Computed values

DFT (PBEsol) run on Fe15Ni17 (space group R-3m) finished: cell volume per atom = 10.8 Å³ per atom
r2SCANh run on perovskite CeTaN3 (space group Pnma) finished: cell volume per atom = 12.5 Å³ per atom
r2SCAN meta-GGA run on K2Na2VMo3O12 (space group Fmmm) finished: cell volume per atom = 11.5 Å³ per atom
r2SCAN+U run on Co2GaF7 (space group P21212) finished: cell volume per atom = 11.4 Å³ per atom
r2SCAN meta-GGA run on PtGe2 (space group Pnnm) finished: cell volume per atom = 17.7 Å³ per atom [experimental value: volume 17.39 Å³/atom (diffraction)]
r2SCAN meta-GGA run on SrScO (space group P2/m) finished: cell volume per atom = 26.6 Å³ per atom
r2SCAN+rVV10 run on Cr2SiBi (space group P-1) finished: cell volume per atom = 18.5 Å³ per atom
r2SCAN meta-GGA run on Ta2VFe4Al (space group P4/mmm) finished: cell volume per atom = 13.1 Å³ per atom
r2SCAN meta-GGA run on La3Rh2Pt (space group P6322) finished: cell volume per atom = 25.4 Å³ per atom
r2SCAN meta-GGA run on Al6Ta2WO9 (space group P321) finished: cell volume per atom = 10.0 Å³ per atom
r2SCAN+U+rVV10 run on MnFeO2(OH) (space group Pnnm) finished: cell volume per atom = 9.6 Å³ per atom
r2SCAN meta-GGA run on ScMnSi2 (space group Pmmn) finished: cell volume per atom = 15.4 Å³ per atom
r2SCAN+rVV10 run on BaCa4Te5 (space group R-3m) finished: cell volume per atom = 34.1 Å³ per atom
r2SCAN+rVV10 run on TaO2 (space group Immm) finished: cell volume per atom = 13.0 Å³ per atom [experimental value: TaO2 (I41/a): volume 11.31 Å³/atom (diffraction)]
r2SCAN+rVV10 run on BSF (space group Pca21), non-spin-polarized finished: cell volume per atom = 13.8 Å³ per atom
r2SCAN meta-GGA run on Mn4OsIr2Ga (space group I4/mmm) finished: cell volume per atom = 13.7 Å³ per atom
r2SCAN meta-GGA run on PdHf2O6 (space group P42/mnm) finished: cell volume per atom = 12.0 Å³ per atom
r2SCAN+rVV10 run on RuWO6 (space group R-3) finished: cell volume per atom = 12.1 Å³ per atom
HSE06+D3 run on Bi2IrSe5 (space group P21/m) finished: cell volume per atom = 24.2 Å³ per atom
r2SCAN+U run on Ba3Ni2O5 (space group P4/nmm) finished: cell volume per atom = 16.1 Å³ per atom
r2SCAN meta-GGA run on MgCdZnO3 (space group P61) finished: cell volume per atom = 13.1 Å³ per atom
r2SCAN+rVV10 run on Pr2Cd3Sb4 (space group P3m1) finished: cell volume per atom = 31.1 Å³ per atom
r2SCAN+rVV10 run on Fe3Ni3Sb4 (space group P-4m2) finished: cell volume per atom = 17.2 Å³ per atom
r2SCAN meta-GGA run on BeCO3 (space group R-3c) finished: cell volume per atom = 7.1 Å³ per atom